Crystal  Space group  System  Method  Remark  Result  experimental value
1T-PtS2  P-3m1  -2.4% biaxial strain in the (0001) plane  rev-vdW-DF2  -  cell volume per atom 18 Å³/atom  unstrained PtS2 (P-3m1): volume 18.26 Å³/atom (diffraction)
Mg3HgS2Se2  Cm  in the unit cell of Cd3HgS2Se2  GLLB-SC  -  m_e* 0.20 m_0  -
La2CoNi  R3m  at p = 4 GPa  TPSS  -  density of electronic states g(E) within roughly 0.2 eV on either side of the Fermi level 1.157 states/eV per atom  -
ScBiAl2O6  R3  -1.6% uniaxial strain along [1-100]  PBE  doubtful  direction-averaged hole mass m_h (harmonic mean) 1.711 m_0  -
6H-SiC  P63mc  +2.4% biaxial strain in the (11-20) plane, other dimensions held  r²SCAN+D4  -  m_e* 0.49 m_0  unstrained SiC (6H, P63mc): electron mass 0.61 m_e
ordered Zr0.5Ti0.5Se2  -  freestanding sheet, biaxially strained in plane by +1.6%  PBE+SOC  doubtful  WF 5.3 eV  -
Zr2Ta3C5  R-3m  (0001)-plane biaxial strain: -2.4%  MACE-MPA-0 (machine-learned potential)  -  cell volume per atom 12 Å³/atom  -
LiAgH3  R3c  -  PET-MAD-S 1.6 (machine-learned potential)  -  ΔE_f 0.1 eV/atom  -
W4MoCAs4  P3m1  (11-20)-plane biaxial strain: -2.25%  r2SCAN  -  (11-20) out-of-plane strain 2.121 %  -
AuAgSn  R3m  -  PBEsol  doubtful  Fermi-surface average of v_F 9.721 10⁵ m/s  -
Mg3ZnO4  R-3m  -  revPBE+U+D3(BJ)-ATM  -  cell volume per atom 9 Å³/atom  -
PdNi3Ge4  Pm  uniaxial strain ∥ [100]: -3%  LDA  -  density of electronic states g(E) within roughly 0.2 eV on either side of the Fermi level 0.334 states/eV per atom  -
YGaAl2N4  Pmmm  in the unit cell of YScAl2N4  HSE03  -  calculated band gap 2.4 eV  -
EuZn2GaGe  P4/nmm  -  PBE+U  -  net magnetic moment μ 1.4 μB/atom  -
bulk Janus 3R-MoSSe  -  +2% strain along [11-20], no Poisson relaxation  r2SCAN  -  direction-averaged hole mass m_h (harmonic mean) 0.695 m_0  -
Hg3NF3  Pm-3m  -  LDA  -  ΔE_f -0.7 eV/atom  -
Pb2Ga2Te5  P-3m1  -  r²SCAN+rVV10  -  ΔE_f -0.3 eV/atom  -
Si5GeP8  Pm  -1.5% biaxial strain in the (010) plane  SevenNet-0 (machine-learned potential)  -  cell volume per atom 21 Å³/atom  -
Hf2GaAl  Cmmm  +1% biaxial strain in the (010) plane  PBE  doubtful  Fermi-surface average of v_F 4.382 10⁵ m/s  -
WVO4  Cmmm  uniaxial strain ∥ [100]: +1.2%  WC  -  net magnetic moment μ 0.3 μB/atom  -
PSN  P4/mmm  -  PBEsol  doubtful  direction-averaged hole mass m_h (harmonic mean) 0.453 m_0  -
ordered Sn0.5Ge0.5  P63mc  -  PBEsol  -  cell volume per atom 28 Å³/atom  -
TiSnSe4  P-3m1  -  LDA  -  c33 40.11 GPa; c44 10.23 GPa; VRH Poisson's ratio 0.269  -
WCrB8  C2/m  -  PET-OMat-S (machine-learned potential)  -  ΔE_f -0.2 eV/atom  -